{"formula": "CsRbPuO3", "sg": "C2/c, #15", "xc": "r²SCAN+U", "formation energy [eV per atom]": -2.41}
{"formula": "Ba2MgAsP", "sg": "Cmc2_1, #36", "xc": "r²SCAN+rVV10", "C44 [GPa]": 23.1, "C55 [GPa]": 31.1, "C66 [GPa]": 28.0}
{"formula": "InSbSe3", "sg": "Pnma, #62", "xc": "r²SCAN+rVV10", "4p orbital population per Se atom (occupied states)": 4.5, "VBM-referenced center of mass of the occupied Se 4p partial DOS [eV]": -2.19}
{"formula": "BaPt4As6", "sg": "C2/c, #15", "xc": "r²SCAN shifted to the HSE06 gap", "refractive index n (λ → ∞)": 4.33, "ε_inf": 18.8, "589 nm refractive index": 5.05, "Δn(λ → ∞)": 0.094, "refractive-index anisotropy at 589 nm": 0.581, "direct optical absorption onset E_onset at 1 μm⁻¹ [eV]": 0.87}
{"formula": "Sr4PdPt", "sg": "P4/mmm, #123", "xc": "r²SCAN", "G [GPa]": 12.8, "Young's modulus (Y) [GPa]": 34.0, "Poisson's coefficient ν": 0.33, "D_calc [g/cm³]": 5.34, "bulk modulus (K) [GPa]": 33.4, "universal elastic anisotropy (A_U)": 5.1}
{"formula": "Ca2Pt2Zn3", "sg": "C2/m, #12", "xc": "r²SCAN", "plasma frequency ω_p [eV]": 4.59, "root-mean-square Fermi velocity [×10⁵ m/s]": 5.90, "ρ_0λ product [×10⁻¹⁶ Ω m²]": 14.8, "smallest intraband plasma frequency [eV]": 3.71, "highest plasma frequency ω_p in any direction [eV]": 5.06, "product of resistivity and electron mean free path along the most favourable axis [×10⁻¹⁶ Ω m²]": 12.3}
{"formula": "RbYbInTe3", "sg": "Cmcm, #63", "xc": "r²SCAN+rVV10", "saturation magnetisation μ_0M_s [T]": 0.007, "Fermi-level spin polarization [%]": -84}
{"formula": "MgAgIn", "sg": "P-62m, #189", "xc": "r²SCAN", "mean atoms-in-molecules (AIM) basin volume for Mg [Å3]": 6.9, "mean atoms-in-molecules (AIM) basin volume for Ag [Å3]": 26.9, "mean atoms-in-molecules (AIM) basin volume for In [Å3]": 27.1}
{"formula": "BaZnCm2O5", "sg": "I4/mcm, #140", "xc": "r²SCAN shifted to the HSE06 gap", "direct optical absorption onset E_onset at 1 μm⁻¹ [eV]": 4.83, "calculated absorption threshold measured from the band-gap energy [eV]": 0.35, "direct optical absorption onset E_onset at 10 μm⁻¹ [eV]": 5.03, "α_dir(589 nm) [per μm]": 0.00, "ideal solar cell efficiency for a 0.5 μm thick absorber with direct absorption only [%]": 0.0}
{"formula": "Tl3Ce2PuS6", "sg": "C2/m, #12", "xc": "r²SCAN+rVV10", "energy separation to the next valence band of the same spin [eV]": 0.01, "absolute energy difference between the majority- and minority-spin VBMs [eV]": 1.17}
{"formula": "Tl2Pb3PaSe6", "sg": "C2/m", "xc": "r²SCAN+rVV10", "mean atoms-in-molecules (AIM) basin volume for Tl [Å3]": 29.4, "mean atoms-in-molecules (AIM) basin volume for Pb [Å3]": 26.9, "mean atoms-in-molecules (AIM) basin volume for Pa [Å3]": 22.2, "mean atoms-in-molecules (AIM) basin volume for Se [Å3]": 32.8}
{"formula": "La2Ir2Ge", "sg": "C2/c, #15", "xc": "r²SCAN", "absorption cross section per unit volume of a small sphere in water from 400 to 700 nm [μm²/μm³]": 12, "absorption cross section per unit volume of a small sphere in water from 700 to 1350 nm [μm²/μm³]": 4.9}
{"formula": "La2MgIrO6", "sg": "R-3", "xc": "HSE", "max abs(m) in Ir atomic spheres [μ_B]": 0.51, "expt.": "La2MgIrO6 (P21/c): ordered moment = 0.6 μB (for Ir, new refinement of earlier neutron powder data)"}
{"formula": "CsIn3Cl8", "sg": "P-3m1, #164", "xc": "r²SCAN+rVV10", "mean atoms-in-molecules (AIM) basin volume for Cs [Å3]": 41.1, "mean atoms-in-molecules (AIM) basin volume for In [Å3]": 22.2, "mean atoms-in-molecules (AIM) basin volume for Cl [Å3]": 37.1}
{"formula": "RaCO3", "sg": "Pnma, #62", "xc": "r²SCAN", "C–O nearest-neighbor distance [Å]": 1.29, "Ra–O nearest-neighbor distance [Å]": 2.83}
{"formula": "Ni2PtAu", "sg": "Pmmm, #47", "xc": "r²SCAN", "plasma frequency ω_p [eV]": 5.73, "root-mean-square Fermi velocity [×10⁵ m/s]": 4.34, "ρ_0λ product [×10⁻¹⁶ Ω m²]": 8.64, "smallest intraband plasma frequency [eV]": 5.51, "highest plasma frequency ω_p in any direction [eV]": 5.86, "product of resistivity and electron mean free path along the most favourable axis [×10⁻¹⁶ Ω m²]": 7.98}
{"formula": "C5H9NO2PbS", "sg": "P2_1, #4", "xc": "r²SCAN+rVV10", "principal EFG component V_zz at the S site [×10²¹ V/m²]": 17.4, "EFG asymmetry (S)": 0.20, "unsigned quadrupole coupling constant (QCC) of S [MHz]": 29.2, "max. NQR freq. (S) [MHz]": 14.7}
{"formula": "SiTe", "sg": "Cmc21", "xc": "r²SCAN+rVV10", "E above hull [meV atom⁻¹]": 58, "E_coh [eV per atom]": 3.68, "D_calc [g/cm³]": 4.51, "formation energy E_f calculated with spin–orbit coupling (SOC) [eV per atom]": -0.017}
{"formula": "Fr3FeH6", "sg": "Fm-3m, #225", "xc": "r²SCAN", "hole effective density of states (Nv) at room temperature [per cm³]": 1.3e+21, "energy separation to the next valence band of the same spin [eV]": 0.00, "absolute energy difference between the majority- and minority-spin VBMs [eV]": 0.74}
{"formula": "Ge3O4", "sg": "P42/mbc", "xc": "r²SCAN", "calculated energy gap [eV]": 2.52}
{"formula": "inverse spinel MgGa2O4", "sg": "Imma", "xc": "r²SCAN", "conduction-band effective mass [m0]": 0.29}
{"formula": "Sr3NiPtO6", "sg": "R-3c, #167", "xc": "r²SCAN+U", "in-plane (ab) hole effective mass [m0]": 4.1, "m*_h,∥c [m0]": 1.2}
{"formula": "La3ONSe2", "sg": "C2/m, #12", "xc": "r²SCAN", "C46 [GPa]": 11.2}
{"formula": "C4H6CdClN3O3S", "sg": "P-1", "xc": "r²SCAN+rVV10", "E above hull [meV atom⁻¹]": 205, "E_coh [eV per atom]": 4.38, "D_calc [g/cm³]": 2.69}
{"formula": "ScPt5Ge", "sg": "P4/mmm, #123", "xc": "r²SCAN", "principal EFG component V_zz at the Sc site [×10²¹ V/m²]": -0.59, "EFG asymmetry (Sc)": 0.00, "unsigned quadrupole coupling constant (QCC) of Sc [MHz]": 3.16, "max. NQR freq. (Sc) [MHz]": 0.678, "principal EFG component V_zz at the Ge site [×10²¹ V/m²]": 2.14, "EFG asymmetry (Ge)": 0.00}
{"formula": "Cu2InGeTe4", "sg": "I-42m, #121", "xc": "r²SCAN+rVV10", "worst-axis ρ_0λ [×10⁻¹⁶ Ω m²]": 68.4}
{"formula": "YScPd4Al2", "sg": "P-6m2, #187", "xc": "r²SCAN", "formation energy [eV per atom]": -0.94}
{"formula": "La2FeZnC", "sg": "P4/mmm, #123", "xc": "r²SCAN", "mean atoms-in-molecules (AIM) charge on La [e]": 1.37, "mean atoms-in-molecules (AIM) charge on Fe [e]": -0.02, "mean atoms-in-molecules (AIM) charge on Zn [e]": -1.04, "mean atoms-in-molecules (AIM) charge on C [e]": -1.69}
{"formula": "CuMgP2O7", "sg": "C2", "xc": "r²SCAN", "volume [Å³ per atom]": 10.7}
{"formula": "EuZn2As2", "sg": "P-3m1, #164", "xc": "r²SCAN", "unsigned quadrupole coupling constant (QCC) of Zn [MHz]": 1.62, "max. NQR freq. (Zn) [MHz]": 0.487, "principal EFG component V_zz at the As site [×10²¹ V/m²]": -2.94, "EFG asymmetry (As)": 0.00, "unsigned quadrupole coupling constant (QCC) of As [MHz]": 22.1, "max. NQR freq. (As) [MHz]": 11.1}
{"formula": "TlNpSnCl6", "sg": "P-31c", "xc": "r²SCAN+rVV10", "volume [Å³ per atom]": 33.0}
{"formula": "CaHf2Pd3", "sg": "P4/mmm, #123", "xc": "r²SCAN", "compression modulus [GPa]": 102}